When YAl3 (P63/mmc) is measured, the formation enthalpy is -186 kJ/mol (give or take 0.019, at 298 K, by high-temperature Calvet calorimetry). Within r2SCAN, L12 yttrium trialuminide (Pm-3m) is found to have a formation energy of -0.44 eV/atom. In experiments on HfV2 (Laves C15, Fd-3m), the density is 9.3 g/cm³. Within r2SCAN, HfV2 (I41/amd) (spin polarisation off) is found to have a theoretical density of 9.59 g cm⁻³, a cohesive energy per atom of 5.17 eV/atom and an electronic DOS g(E_F) of 2.236 per eV per atom. Ni3SnSi (P-6m2) was studied in r2SCAN, where its formation energy equals -0.36 eV/atom. BaO5Os (01-12) (R32) was studied in r²SCAN+rVV10, where its E_vac − E_VBM equals 7.11 eV. In the lab, NbN (Fm-3m) shows a density of 8.47 g/cm³ (cubic, 298 K) and a cohesive energy of 7.49 eV per atom (NaCl type). Within r2SCAN, cubic niobium(III) nitride is found to have a theoretical density of 8.27 g cm⁻³, a cohesive energy per atom of 6.72 eV/atom and an electronic DOS g(E_F) of 0.43 per eV per atom. La2PdRh (Amm2) was studied in r2SCAN, where its volume per atom equals 24.5 A^3/atom. AlNa3S3 (P21/c) was studied in r²SCAN+rVV10, where its theoretical density equals 2.10 g cm⁻³, its ΔE vs. competing phases equals 13 meV atom⁻¹ and its cohesive energy per atom equals 3.73 eV/atom. Within PBEsol, ZrO2: monoclinic ZrO2 with 1 C and 1 Y added, and 1 Zr removed, in charge state −1, structure 1e742b is found to have an E − E_initial of -0.48 eV. ThNiSn (Pnma) was studied in r2SCAN, where its formation energy equals -0.59 eV/atom. AlAsO6Sr2 (Fm-3m) was studied in r²SCAN+rVV10, where its hole self-trapping energy equals 0.24 eV and its hole polaron level depth (ε_pol − E_VBM) equals 1.00 eV. In the lab, Mn7O12Si (I41/acd) shows a volume of 10.38 Å³/atom (diffraction). Within r²SCAN+U, braunite Mn7O12Si is found to have a volume per atom of 10.5 A^3/atom. Within r²SCAN+rVV10, Cu2PbS4Si (P3121) is found to have a formation energy of -0.59 eV/atom. Within r²SCAN+rVV10, Br6Ga3Y (R3) is found to have a volume per atom of 33.3 A^3/atom. Within r²SCAN+rVV10, IrLa (Cmcm) is found to have a formation energy of -0.70 eV/atom. OsPt3B (R-3m) was studied in r2SCAN, where its volume per atom equals 13.3 A^3/atom. Within r²SCAN+U, potassium ferrate(V) (K3FeO4) (Fmm2) is found to have a maximum atomic magnetic moment μ_max of 2.33 Bohr magnetons, a μ_0M of 0.00 T and an energy of the lowest non-ferromagnetic order relative to the ferromagnetic state of -6 meV per magnetic atom.